Au4CuSi (space group P4/mmm, No. 123) by PBEsol => bulk modulus 135 GPa
Mg5TiSn2 (space group C222, No. 21), constrained to the Mg5TiAl2 lattice by PBEsol => net moment 0.13 μB per atom
SrCaLa2Pd4As4 (space group C2/m) by r2SCAN => density of states within about 0.4 eV of the Fermi level 0.305 states/eV per atom, highest zone-centre vibration of the computed cell 224.3 cm⁻¹, energy of mixing from SrLaPd2As2 and CaLaPd2As2 in the P-3m1 structure 5.062 meV/atom
Co5Al4Sn (space group P4/mmm, No. 123) by MACE-MPA-0 (machine-learned potential) (remark: without LO-TO splitting) => top optical phonon 363 cm⁻¹
ZrNbN2 (space group P-6, No. 174) by PET-MAD-S 1.6 (machine-learned potential) => energy of formation -1.53 eV per atom
AuPbAsO4 (space group P-1, No. 2) by r2SCAN+rVV10 => calculated smallest direct gap 2.611 eV
Hf3MoZr2C2N4 (space group Amm2) by PBEsol (remark: doubtful) => spin polarisation near the Fermi level 3.10 %
BeGePAs (space group I212121, No. 24) by r2SCAN => energy of formation -0.29 eV per atom
YbNi4Cd (space group F-43m, No. 216), (111) biaxial strain, ε = -3% by r2SCAN => lattice constant a 6.849 Å, density 10.78 g/cm³, mean distance to the nearest neighbour 2.523 Å, shortest distance from Yb to its first shell of neighbours 2.795 Å, strain normal to the (111) plane 2.409 % [expt.: unstrained YbNi4Cd (F-43m): a = 6.975 Å (single crystal, 295 K, powder XRD with Si standard)]
Sr2CrWO6 (space group I4/m) by r2SCAN => volume 12.0 Å³ per atom
ordered Ba0.5Sr0.5TeO3 (space group R-3, No. 148) by MACE-MPA-0+D3(BJ) (machine-learned potential) => lowest optical phonon at the zone centre (negative if imaginary) 74.47 cm⁻¹
ordered Mg0.5Cd0.5PtIn (space group P-4m2, No. 115), (001) biaxial strain, ε = +1% by HSE06 => calculated band gap 0.00 eV
HfSnS4 (space group P-3m1, No. 164), (0001) biaxial strain, ε = +1% by TASK => calculated smallest direct gap 2.610 eV
AgTlTe (space group Pnma, No. 62) by PBEsol => volume 26.8 Å³ per atom [expt.: volume = 27.44 Å³/atom (diffraction)]
SnTaS3Se (space group P3m1) by rev-vdW-DF2 => calculated band gap 0.00 eV
Hf3ZrCN3 (space group Pm-3m, No. 221), (110) biaxial strain, ε = +0.8% by PBEsol => calculated band gap 0.00 eV
Ba2ZnTe2F2 (space group P-4m2, No. 115), shear strain of +2.25% between the [001] and [100] directions by r2SCAN => energy relative to the unstrained cell 1.305 meV/atom, shear stress 0.693 GPa
LaRhAl5 (space group P4/mmm, No. 123) by N12-SX => calculated band gap 0.00 eV
Mg2Y3Hf (space group P4/mmm, No. 123) by MACE-MPA-0 (machine-learned potential) => volume 27.4 Å³ per atom
BeMgSi2P4 (space group I-4) by DD-PBE0+SOC => calculated band gap 1.92 eV
NiPdAg2O4 (space group P2/m) by HSE06 => elastic Debye temperature 342.8 K
AgNi2AlO4 (space group I-42m, No. 121) by BEEF-vdW => volume 12.3 Å³ per atom
Sr2CuAg3Te4 (space group C222, No. 21) by optPBE-vdW => calculated band gap 0.63 eV
YAlOSe2 (space group P4/nmm, No. 129) by TASK (remark: doubtful) => mean electron mass 1.17 electron masses
ZrRu2Si (space group Fm-3m), at 3 GPa by r2SCAN => lattice constant a 6.155 Å, density 9.157 g/cm³, mean distance to the nearest neighbour 2.665 Å, shortest distance from Ru to its first shell of neighbours 2.665 Å, longest distance from Ru to its first shell of neighbours 2.665 Å, change in volume -1.221 %
chalcopyrite CdSnSb2, +2.4% (100) biaxial strain, out-of-plane dimension fixed by r2SCAN => lowest optical phonon at the zone centre (negative if imaginary) 38.93 cm⁻¹
SrAl2HfO6 (space group R3) by MACE-MPA-0 (machine-learned potential) => bulk modulus 154 GPa
V4FeW3 (space group Im-3m, No. 229), shear strain of +1.8% between the [110] and [001] directions by PBEsol (remark: without LO-TO splitting) => top optical phonon 327 cm⁻¹
Cd2AsCl (space group I-42d, No. 122) by r2SCAN+D3(BJ) (remark: doubtful: it includes the strain energy of another functional's geometry) => energy of formation -0.54 eV per atom
Sn3S2Se4 (space group P-3m1, No. 164), (0001) biaxial strain, ε = +1.5% by PET-OMAD-S+D3(BJ) (machine-learned potential) (remark: doubtful: it relaxed to a cell whose proportions differ from the given one's by over 8%) => energy relative to the unstrained cell 3.162 meV/atom, mean in-plane stress, positive in tension 1.424 GPa
BaGaH5 (space group F-43m, No. 216) by MS2 (remark: doubtful: it includes the strain energy of another functional's geometry) => energy of formation -0.28 eV per atom
ordered MgSe0.5Te0.5 (space group P3m1, No. 156), -1.5% (0001) biaxial strain, out-of-plane dimension fixed by r2SCAN => energy relative to the unstrained cell 4.321 meV/atom, mean in-plane stress, positive in tension -1.580 GPa